Computed values

Q: What does r2SCANh give for CaTi2O5 (space group Pmmn)?
A: The calculated band gap is 4.5 eV.

Task: estimate the HSEsol result for MgCd₈Zn₇Te₁₂Se₄ (space group P1, triclinic).
Answer: calculated band gap 1.7 eV

Task: estimate the DFT-r2SCAN result for BaBS₃ (space group P1, triclinic).
Answer: volume 26 Å3/atom

Q: What does DFT-r2SCAN give for ZrNi₄Ge₂ (space group P4₂/mnm, tetragonal)?
A: The E_form is -0.5 eV/atom.

Q: What does DFT-r2SCAN give for LaCu₃ (space group Pnma, orthorhombic)?
A: The net magnetization is 0.0 Bohr magnetons per atom.

Task: estimate the r2SCAN+rVV10 result for Cs₂ZnTe₂(0 1 0) surface (space group Ibam, orthorhombic).
Answer: CBM depth below vacuum (semi-local functional) 0.93 eV and semilocal IP 3.53 eV

Q: What does DFT-r2SCAN give for paraelectric lithium niobate?
A: The E_form is -2.8 eV/atom.
As measured, LiNbO3 (hexagonal, R3c) has a formation enthalpy of -1365.2 kJ/mol (298 K).

Q: What does DFT-r2SCAN give for Hf₄TiN₅ (space group R3̄m, rhombohedral)?
A: The volume is 11 Å3/atom.

Q: What does r2SCAN+rVV10 give for AgScO₂ (space group P6₃/mmc, hexagonal)?
A: The volume is 14 Å3/atom.

Q: What does r2SCAN+rVV10 give for the (10-11) surface of Ti2GeC MAX phase (space group P63/mmc)?
A: The surface formation energy is 2.4 J m⁻².

Q: What does DFT-PBEsol give for the (010) surface of Ru5Si3 (space group Pbam)?
A: The surface formation energy is 2.6 J m⁻².

Q: What does a search for hops corrected in HSE06 (with a learned potential, which alone relaxed some or all structures) give for RbBi2Br7 (space group P-1)?
A: The HSE06 migration energy for vacancy-mediated Br diffusion along the most favorable pathway is 0.288 eV.

Task: estimate the r2SCAN+rVV10 result for chalcopyrite silver indium selenide(1 1 0) surface (space group I4̄2d, tetragonal).
Answer: ionization energy 5.8 eV

Q: What does DFT-r2SCAN give for La6TeO12 (space group R-3)?
A: The volume is 16 Å3/atom.

Task: estimate the DFT-r2SCAN result for CrHf4N5 (space group R-3m) (species: N2).
Answer: decomposition energy per N₂ released 3.45 eV per molecule and first-step weight loss due to N₂ release 0.80 %

Task: estimate the DFT-r2SCAN result for ScMgNi (space group P6̄2m, hexagonal).
Answer: net magnetization 0.0 Bohr magnetons per atom

Q: What does DFT-r2SCAN give for the (130) surface of Ta3GeC (space group Cmcm)?
A: The surface formation energy is 1.7 J m⁻².

Q: What does r2SCAN+rVV10 give for Ag₂TeBr₆ (space group R3̄, rhombohedral)?
A: The calculated band gap is 2.1 eV.

Task: estimate the DFT-PBEsol result for β-Ta (space group P42/mnm).
Answer: shear modulus 62 GPa and Young's modulus 170 GPa
In the lab, Ta (P42/mnm) shows a Young's modulus of 188 GPa (film, nanoindentation). In the lab, Ta (bcc, Im-3m) shows a shear modulus of 69.2 GPa.

Q: What does DFT-HSE06 give for GeAs₂Te₄ (space group R3m, rhombohedral)?
A: The calculated band gap is 0.0 eV.

Q: What does DFT-r2SCAN give for Na₇Al₂Sb₅(1 0 0) surface (space group P2₁/m, monoclinic)?
A: The CH₄ adsorption energy ΔE_ads in the molecular state from r2SCAN is -0.11 eV.

Q: What does DFT-HSE06 give for Ca3BiAs (space group Pmmn)?
A: The calculated band gap is 1.2 eV.

Q: What does DFT-r2SCAN give for IrGa₃ (space group P6₃/mmc, hexagonal)?
A: The E_form is -0.3 eV/atom.
Measurements on IrGa3 (P42/mnm) find a formation enthalpy of -165 kJ/mol (298 K, direct synthesis calorimetry).

Q: What does DFT-r2SCAN give for Cd4ZnO5 (space group R3m)?
A: The net magnetization is 0.0 Bohr magnetons per atom.